First-principles data

| Crystal | Space group | System | Method | Remark | Result | experimental value |
|---|---|---|---|---|---|---|
| WNa5NO4 | Cmc21, No. 36 | C_N, on 1 of 4 sublattice sites | DSH | doubtful | calculated widest gap near the Fermi level 2.908 eV | - |
| zinc titanium nitride | I-42d, No. 122 | P_N, on 1 of 16 sublattice sites | r²SCAN | - | calculated widest gap near the Fermi level 1.406 eV; calculated gap between filled and empty levels 1.406 eV | - |
| ordered Mg0.2Zn0.8O | R3m, No. 160 | Cl_O (site 2 of 5), on 1 of 20 sublattice sites | HSE06 | - | calculated widest gap near the Fermi level 2.212 eV; calculated gap between filled and empty levels 0.000 eV | Mg0.2Zn0.8O (alloy, wurtzite, P63mc): optical gap = 3.75 eV (film, 300 K, nominal composition, Mg fraction 0.1725 by EDX, Tauc plot of absorption) |
| CaB12Sn | Fm-3m, No. 225 | C_B, on 1 of 48 sublattice sites | MGGAC | - | calculated widest gap near the Fermi level 0.300 eV; calculated gap between filled and empty levels 0.000 eV | - |
| In3Ga2AlN6 | P2 | P substituting for N (next to 2 Ga and 2 In), 1 in 12 | M06-2X | - | calculated widest gap near the Fermi level 4.325 eV; calculated gap between filled and empty levels 4.325 eV | - |
| ordered Cd0.4Hg0.2Zn0.4S | Cm, No. 8 | Va_Cd^× (site 2 of 2), 30-atom host supercell | HSE06 | - | calculated widest gap near the Fermi level 2.027 eV; calculated gap between filled and empty levels 0.000 eV | - |
| rutile-type silicon dioxide | - | Se_Si, 6.25% Se doping | HSE06 | - | calculated widest gap near the Fermi level 5.087 eV; calculated gap between filled and empty levels 5.087 eV | undoped SiO2 (P42/mnm): optical gap = 8.75 eV (single crystal, 290 K, optical absorption threshold) |
| strontium tin oxide | C2221, No. 20 | Va_Sr^× (5-fold site), 40-atom host supercell | TASK | - | calculated widest gap near the Fermi level 2.324 eV; calculated gap between filled and empty levels 0.748 eV | undoped SrSnO3 (Pnma): band gap = 3.9 eV (powder, 295 K, UV-Vis-NIR reflectance) |
| K2NiF4-type C2S | - | W_Ca, on 1 of 10 sublattice sites | DD-r2SCANH | - | calculated widest gap near the Fermi level 2.782 eV; net spin moment of the cell 2 μB; largest spin moment on one atom 1.542 μB | - |
| beta-bismuth tetratitanate | - | Zr_Ti (site 2 of 2), on 1 of 8 sublattice sites | DD-PBE0 | - | calculated widest gap near the Fermi level 3.596 eV; calculated gap between filled and empty levels 3.596 eV | undoped Bi2Ti4O11 (monoclinic, C2/c): optical gap = 3.24 eV (powder, UV-Vis diffuse reflectance) |
| Bi2Ge2O7 | C2/m, No. 12 | - | HSE06 | - | calculated widest gap near the Fermi level 3.148 eV; calculated gap between filled and empty levels 3.148 eV | - |
| tetragonal silicon(IV) sulfide | I-42d, No. 122 | - | DD-r2SCANH | - | calculated widest gap near the Fermi level 4.739 eV; calculated gap between filled and empty levels 4.739 eV | - |
| NiBa3Sb2O9 | P-3m1, No. 164 | - | PBE0 | - | calculated widest gap near the Fermi level 2.744 eV; calculated gap between filled and empty levels 2.744 eV; largest spin moment on one atom 1.776 μB | - |
| KHTe | P1, No. 1 | Se_Te (3-fold site), 25% Se doping | HISS | - | calculated widest gap near the Fermi level 1.438 eV; calculated gap between filled and empty levels 1.438 eV | - |
| ilmenite-type zinc tin trioxide | - | Ta_Sn, 12.5% Ta doping | HSE06 | - | calculated widest gap near the Fermi level 3.291 eV; calculated gap between filled and empty levels 0.000 eV | undoped ZnSnO3 (R-3): optical gap = 3.7 eV (at an unstated temperature, by optical absorption) |
| Ge8SSe5Te2 | Pm | - | HSE06 | - | calculated widest gap near the Fermi level 1.242 eV; calculated gap between filled and empty levels 1.242 eV | - |
| ordered MnClBr0.5I0.5 | Cm, No. 8 | Mn_i^×, 24-atom host supercell | LDA | doubtful: the moment doesn't fit the electron count, so bands are partly filled on this k-mesh | calculated widest gap near the Fermi level 0.879 eV; calculated gap between filled and empty levels 0.000 eV | - |
| pyrite-type stannic oxide | Pa-3, No. 205 | Ir_Sn, on 1 of 8 sublattice sites | vdW-DF2 | - | calculated widest gap near the Fermi level 0.309 eV; calculated gap between filled and empty levels 0.000 eV | undoped SnO2 (tetragonal): band gap = 3.6 eV (bulk value) |
| In3GaSe4 | P1 | neutral Se vacancy (site 2 of 8), 32-atom cell | HSE06+D3(BJ) | - | calculated widest gap near the Fermi level 0.952 eV; calculated gap between filled and empty levels 0.952 eV | - |
| Ga2MgSe2Te2 | P1, No. 1 | Cu_Mg, on 1 of 5 sublattice sites | HSE06 | - | calculated widest gap near the Fermi level 2.093 eV; calculated gap between filled and empty levels 0.000 eV | - |
| Bi2AcLi2K | P-3m1, No. 164 | Pd_Li, on 1 of 8 sublattice sites | PBEsol | - | calculated widest gap near the Fermi level 0.305 eV; calculated gap between filled and empty levels 0.000 eV | - |
| ordered In0.75Al0.25P0.25Sb0.75 | Pmm2, No. 25 | - | r2SCANh | - | calculated widest gap near the Fermi level 0.840 eV; calculated gap between filled and empty levels 0.840 eV | - |
| mullite-type Al4Bi2O9 | - | Cd_Al (6-fold site), on 1 of 8 sublattice sites | WC | doubtful: the cells may be in different spin or electronic states, so their differences needn't come from the stated change | calculated widest gap near the Fermi level 2.329 eV | - |
| ordered In0.875Ga0.125Te0.25Se0.75 | Pm, No. 6 | Va_Se^× (site 1 of 6), 32-atom host supercell | HSE06+D3(BJ) | - | calculated widest gap near the Fermi level 0.645 eV; calculated gap between filled and empty levels 0.645 eV | - |
| rutile GeO2 | P42/mnm | Al substituting for Ge, 1 in 8 | PBEsol | - | calculated widest gap near the Fermi level 1.994 eV; calculated gap between filled and empty levels 0.000 eV | undoped GeO2 (rutile, P42/mnm): band gap = 4.6 eV |
| ZnN6 | C2, No. 5 | Au_Zn, 25% Au doping | BLYP+U | - | calculated widest gap near the Fermi level 2.228 eV; calculated gap between filled and empty levels 0.139 eV | - |
| CaMg2Al2N4 | Cm | O substituting for N (site 3 of 4), 8.33% O | r2SCAN+D4 | - | calculated widest gap near the Fermi level 2.363 eV; calculated gap between filled and empty levels 0.000 eV | - |
| SnGeSi6 | P3m1 | neutral Ge-on-Si antisite (site 4 of 6), 32-atom cell | HSE06 | - | calculated widest gap near the Fermi level 0.365 eV; calculated gap between filled and empty levels 0.365 eV | - |
| BiSrBaAt | R3m, No. 160 | Ba_Sr^×, 28-atom host supercell | DSH | - | calculated widest gap near the Fermi level 1.837 eV; calculated gap between filled and empty levels 1.837 eV | - |
| monoclinic nickel(II) tungstate | - | - | HSE06 | - | calculated widest gap near the Fermi level 3.119 eV; calculated gap between filled and empty levels 3.119 eV; largest spin moment on one atom 1.713 μB | band gap = 2.97 eV (wolframite), ordered moment = 2.25 μB (for Ni, by neutron diffraction, on a single crystal) |
| La3NTe3 | C2/m | - | PBEsol | - | calculated widest gap near the Fermi level 0.958 eV; calculated gap between filled and empty levels 0.958 eV | - |
| ordered ZnS0.6Se0.4 | R3m, No. 160 | P_S (site 2 of 3), 16.7% P doping | r²SCAN | doubtful | calculated widest gap near the Fermi level 0.930 eV | - |